compound	space group	measured	theory	bulk modulus K calculated with AFQMC [GPa]	volume from auxiliary-field quantum Monte Carlo [Å^3/atom]	volume correction ΔV/V from AFQMC [%]
Ge(TeO3)2	P21/c	volume = 14.81 Å³/atom (293 K, diffraction)	AFQMC on the volume (with the RPA's size correction)	42.1	15.00	-2.2
AgZn2AlO4	I-42m	-	AFQMC on the volume (with the RPA's size correction)	134.2	12.21	0.8